Computed values

Mn$_2$NiSn$_3$ (Cmmm) | HSE06 (remark: without LO-TO splitting) | highest zone-center phonon 254 cm⁻¹
Sn$_2$InN (R3m) | PBEsol | density of states within about 0.2 eV of the Fermi level 0.358 states/eV per atom | mean Fermi velocity 8.570 10⁵ m/s
Ag3AlGa2S6 (P31c) | HSEsol (remark: doubtful: it includes the strain energy of another functional's geometry) | energy relative to the P31m order with 67% unlike pairs -0.074 meV/atom
Pt$_5$CuSi (P4/mmm) | PBEsol | bulk modulus 241 GPa
Ru$_9$Al (P$\bar{6}$m2) | PET-OMat-S (machine-learned potential) | volume 13.8 Å³ per atom
Nb$_2$Ru (I4/mmm) | r²SCAN | lattice constant a 3.200 Å | lattice constant c 9.682 Å | density 9.608 g/cm³ | mean distance to the nearest neighbour 2.762 Å
HfTiSi2O8 (I-4m2) | PBEsol | static dielectric constant 16.9
RbMnSb (P4/nmm), on the lattice of RbMnBi | r²SCAN+rVV10 | largest spin moment on one atom 4.264 μB; vs expt.: unstrained RbMnSb (P4/nmm): ordered moment 4.22 μB (for Mn, at 9.9 K, by neutron diffraction)
CoCuAuAgSn$_4$ (Cm) | PET-OMat-S (machine-learned potential) | lowest optical phonon at the zone centre (negative if imaginary) 52.12 cm⁻¹
Si2CN4 (Aea2), -1.5% biaxial strain in the (010) plane | PBEsol | volume 13.0 Å³ per atom
EuCuSF (P4/nmm) | PBEsol+SOC | largest spin moment on one atom 6.579 μB | largest orbital moment on one atom, in size 0.113 μB
AgCeCu$_2$ (P6$_3$/mmc) | r²SCAN (remark: doubtful: the average over energy may be far from the value at the Fermi level itself, and can even change the other way) | density of states within about 0.2 eV of the Fermi level 2.085 states/eV per atom
ZrTi$_3$S$_8$ (C2/m) | HSE06+D3 | computed band gap 0.80 eV
Zr$_4$Au$_4$AlGa$_3$ (P$\bar{4}$3m) | r²SCAN | reflectance at 589 nm 52.72 % | refractive index at 589 nm 5.327 | extinction coefficient at 589 nm 2.245 | extinction coefficient at 193 nm 2.045
CoTa$_2$Ge$_2$ (C2/m) | PBEsol | formation energy -0.35 eV per atom
CrCo (Pnma) | optB86b-vdW | density of states within about 0.2 eV of the Fermi level 1.196 states/eV per atom
K$_2$Te$_5$ (C2/m) | MS2 (remark: doubtful: it includes the strain energy of another functional's geometry) | formation energy -0.57 eV per atom
VMo$_5$N$_3$ (P3m1) | PET-OMAD-S (machine-learned potential) | elastic constant C44 128.1 GPa | Poisson's ratio (Hill average) 0.315 | longitudinal speed of sound in a polycrystal 7.176 km/s | transverse speed of sound in a polycrystal 3.731 km/s | elastic Debye temperature 552.2 K
V$_5$Rh$_6$Ni (Immm) | HSE06 | density of states within about 0.4 eV of the Fermi level 0.545 states/eV per atom
RaTiF$_6$ (R$\bar{3}$m) | PBEsol | hole mass (harmonic mean over directions) 3.353 m_e
HfZr$_2$Cu (P4/mmm) | MS-PBEl | formation energy -0.11 eV per atom
Ag$_{12}$Bi$_3$Sn (P4/mmm) | PBEsol | lowest optical phonon at the zone centre (negative if imaginary) 30.83 cm⁻¹
Sc2YAlN4 (Cm) | HSE06 | computed band gap 1.38 eV
TiMnCo$_4$ (F$\bar{4}$3m) | PBEsol | density of states within about 0.2 eV of the Fermi level 1.129 states/eV per atom | spin polarisation near the Fermi level -42.58 % | shear modulus (Hill average) 91.52 GPa | Young's modulus (Hill average) 236.3 GPa | elastic constant C11 287.5 GPa | elastic constant C12 139.3 GPa
K$_7$NaO$_4$ (Imm2) | PBEsol | electron effective mass 0.36 electron masses
monoclinic zirconia (P2$_1$/c) | HSE06 (remark: doubtful) | electron effective mass 1.56 electron masses
C6H4N2Se (P21/c), at 1.5 GPa | rVV10 (remark: doubtful: two programs disagree under rVV10) | electron effective mass 2.76 electron masses
V$_2$PdAuS$_4$ (P312), +0.5% uniaxial strain along [0001] | PBEsol | density of states within about 0.4 eV of the Fermi level 0.438 states/eV per atom | energy relative to the unstrained cell 0.422 meV/atom | uniaxial stress, positive in tension 1.901 GPa
VTeS (P2/m), spins alternating (001) planes | r²SCAN | magnetic moment 0.00 μB per atom
PZT 50/50 (Pmm2) | PBEsol | longest distance from Zr to its first shell of neighbours 2.295 Å
TlInF6 (R-3) | SCAN (remark: doubtful) | hole mass (harmonic mean over directions) 2.096 m_e
Rb$_2$Cu$_6$SnGe (R3m) | r²SCAN | volume 21.8 Å³ per atom